How well do first-principles methods describe C10H18 (P21/c)?

Volume: lab: 8.67 Å³/atom (150 K, diffraction); 7.68 Å³/atom (100 K, diffraction) | calculated: r²SCAN+D3(BJ) 7.268 Å³/atom; r²SCAN+rVV10 7.96 Å³/atom; HSE06+D3 7.401 Å³/atom; rVV10 7.233 Å³/atom; PET-OMAD-S+D3(BJ) (machine-learned potential) 7.029 Å³/atom